DFT (PBEsol) predicts that a freestanding sheet of ordered WS₁.₅Se₀.₅ (uniaxial strain of +1.5% parallel to the shortest primitive vector, no Poisson relaxation) has a ⟨dNN⟩ of 2.417 Å, a height difference Δz between the highest and lowest atoms of 3.273 Å, a smallest first-neighbour distance of tungsten of 2.390 Å and a distance from tungsten to the furthest atom in its first coordination sphere of 2.530 Å. DFT (PBE) predicts that gamma-TeO2 (P212121) has a cell parameter a of 4.476 Å, a cell parameter along the b axis of 5.111 Å, a c lattice constant of 8.820 Å, a density ρ of 5.253 g/cc, a ⟨dNN⟩ of 1.899 Å and a smallest first-neighbour distance of tellurium of 1.881 Å. Measurements on it find a = 4.351, b = 4.898, c = 8.576 Å (diffraction, on the paper's own axes). Measurements on TeO2 (paratellurite, P41212) find a density of 6 g/cm³ (293 K). optB88-vdW gives ScAlNb₂O₈ (#21) (+1.2% biaxial strain parallel to (010)) (remark: doubtful) a me* of 0.48 m_e. PBE0@PBE predicts that Cd3SeTe2 (P3m1) (+0.5% uniaxial strain along [1-100]) has a calculated bandgap of 1.59 eV. DFT (PBEsol) gives MoTl2B2 (Imm2) a ΔEf of 0.64 eV/atom. DFT (PBE) predicts that ordered Sc₀.₅In₀.₅N (#8) has a smallest first-neighbour distance of indium of 2.324 Å and a distance from indium to the furthest atom in its first coordination sphere of 2.359 Å. MACE-MPA-0 (machine-learned potential) gives Pd₂Au₃Cu₂Si₃ (#10) an atomic volume of 15.8 Å3/atom. DFT (PBE) gives EuNi₂Ge₂ (#139) (ε = -1.5% along [110], all other strain components zero) a net magnetization of 1.38 μB/atom. DFT (r2SCAN) predicts that Cd₃TeS₂ (#36) (+3.6% [100] uniaxial strain) has a distance from tellurium to the furthest atom in its first coordination sphere of 2.845 Å and an average transverse strain of -1.348 %. MACE-MPA-0 (machine-learned potential) gives TiSiC₂ (#186) a C44 of 62.99 GPa. HSE06+D3(BJ) gives silver indium oxide (AgInO₂) (#156) a calculated bandgap of 0.00 eV. As measured, AgInO2 (α, delafossite, R-3m) has a band gap of 1.92 eV. DFT (PBEsol) gives Mg₂CdZnO₄ (#166) a calculated bandgap of 1.75 eV. SevenNet-0 (machine-learned potential) predicts that Fe₂CoMnNi₄ (#47) (remark: without LO-TO splitting) has a highest optical phonon frequency at Γ of 274 1/cm. DFT (PBE) gives CrTiCN (Pmmm) (+1.2% biaxial strain in the (001) plane) a cell parameter a of 3.012 Å, a cell parameter along the b axis of 3.069 Å, a c lattice constant of 4.157 Å, a density ρ of 5.441 g/cc, a ⟨dNN⟩ of 2.079 Å and a smallest first-neighbour distance of carbon of 2.079 Å. DFT (PBEsol) gives InGaPSb (Pmm2) (+1.6% biaxial strain in the (010) plane, other dimensions held) a strain energy of 5.418 meV/atom and a mean biaxial stress (tension positive) of 2.033 GPa. r2SCAN+D3(BJ) predicts that moschelite (mercury(I) iodide) (#139) has a cell parameter a of 4.939 Å, a c lattice constant of 11.77 Å, a density ρ of 7.576 g/cc, a ⟨dNN⟩ of 2.697 Å, a smallest first-neighbour distance of mercury of 2.626 Å and a distance from mercury to the furthest atom in its first coordination sphere of 2.767 Å. In the lab, it shows a = 4.93, c = 11.63 Å (HgCl type) and a density of 7.7 g/cm³ (tetragonal). DFT (PBEsol) predicts that ordered InP₀.₅Sb₀.₅ (#166) has an electronic density of states near the Fermi level (within about 0.2 eV) of 0.472 states/eV per atom and an average Fermi velocity of 8.131 10⁵ m/s. DFT (PBEsol) predicts that Ge5SiN8 (F-43m) (+4.5% uniaxial strain along [111]) has a strain energy of 30.81 meV/atom and a longitudinal stress in uniaxial tension (+) or compression (−) of 22.22 GPa. DFT (PBEsol) predicts that ZrSiC2 (P3m1) has a calculated bandgap of 0.83 eV. DFT (r2SCAN) predicts that HfFe2 (Fd-3m) (spins alternating (001) planes) has a net magnetization of 0.00 μB/atom. As measured, HfFe2 (Fd-3m) has a net moment of 1.12 μB/atom (at 4.2 K). PBE+U predicts that RbMnSn₃O₈ (#8) has an atomic volume of 13.9 Å3/atom. DFT (PBE) predicts that Hf₂Nb₃ (#69) (-0.75% biaxial strain parallel to (100)) has an electronic density of states near the Fermi level (within about 0.2 eV) of 1.590 states/eV per atom, a strain energy of 0.790 meV/atom and a mean biaxial stress (tension positive) of -0.741 GPa. DFT (PBE) predicts that InGaAlP₃ (#44) has a ΔEf of -0.44 eV/atom. MACE-MPA-0+D3(BJ) (machine-learned potential) predicts that zirconium trisulfide (ZrS₃) (#11) (-2% biaxial strain parallel to (001)) has an atomic volume of 20.1 Å3/atom. PBE0 gives Sc₄InAlN₆ (#12) (-2% [001] uniaxial strain) a calculated direct band gap of 2.732 eV. PET-OMat-S (machine-learned potential) gives YHfCo₁₁ (#44) (shear strain of +1.12% between the [001] and [010] directions) a strain energy of 0.231 meV/atom and a shear stress σs of 0.499 GPa. DFT-LDA predicts that CoNiCu (P3m1) (+1.5% biaxial strain in the (10-10) plane) has a c lattice constant of 6.117 Å, a density ρ of 9.552 g/cc, a ⟨dNN⟩ of 2.415 Å, a smallest first-neighbour distance of nickel of 2.411 Å, a distance from nickel to the furthest atom in its first coordination sphere of 2.514 Å and a strain along the (101̄0) plane normal of -1.173 %. vdW-DF-cx predicts that Co₂NiSn₆ (#164) has an electronic density of states near the Fermi level (within about 0.2 eV) of 0.428 states/eV per atom. rev-vdW-DF2 predicts that BiAlO₃ (#99) has a ΔEf of -2.31 eV/atom. DFT (PBE) predicts that GeSi₂O₆ (#21) (ε = +1.6% along [001], all other strain components zero) (remark: doubtful) has a strain energy of 1.666 meV/atom. DFT (PBEsol) predicts that cubic AlPt₃ (in the FePt₃ lattice) has a ⟨dNN⟩ of 2.726 Å and an average distance from the Al site to its 12 nearest neighbors of 2.726 Å. DFT (PBEsol) gives MoV₄C₅ (#166) (at 8 gigapascals) an atomic volume of 8.8 Å3/atom.